1. WSi3C4 in P3m1, +2.25% biaxial strain in the (0001) plane: SevenNet-0 (machine-learned potential) mean atomic volume 11 Å3/atom
2. AgCuAuSn intermetallic in F-43m, #216: PBEsol formation enthalpy 0.0 eV per atom
3. ordered Zn₀.₅Hg₀.₅Se₀.₇₅Te₀.₂₅ in Pm, #6, at a pressure of 4 GPa: PBEsol mean atomic volume 25 Å3/atom
4. cubic Ba₂BiTaO₆ in Fm-3m, #225, +1% (110) biaxial strain: HSEsol calculated Eg^dir 3.594 eV; vs observed: Ba2BiTaO6 (R-3): band gap 3.2 eV (film, 40 nm, optical absorption)
5. hafnium germanate (HfGeO₄) in P-4m2, #115: r2SCAN electron band mass 0.29 m₀
6. silica (SiO₂) in P6₂22, #180: PBE+D3(BJ) ΔE (vs. P3221 phase) 40.45 meV atom⁻¹
7. α-sodium disulfide in P-62m, #189: PBE mh* (harmonic average over directions) 1.072 m₀
8. iridium cobalt palladium silicide (IrCo₂PdSi₄) in Pm, #6: PBE density of states N(E) averaged over approximately EF ± 0.2 eV 0.274 states/eV per atom